{"formula": "cubic SiP2O7", "sg": "No. 205", "xc": "r²SCAN+D3", "highest phonon at Γ with LO-TO splitting [cm⁻¹]": 1368}
{"formula": "cubic perovskite RbCoF3", "xc": "BLYP", "remark": "the highest of several", "LO phonon at Γ [cm⁻¹]": 397}
{"formula": "L12 PtCu3", "xc": "rev-vdW-DF2", "energy of formation [eV/atom]": -0.14, "experiment": "formation enthalpy = -43.2 kJ/mol"}
{"formula": "chalcopyrite CdSnAs2", "xc": "OFR2", "bulk modulus [GPa]": 58}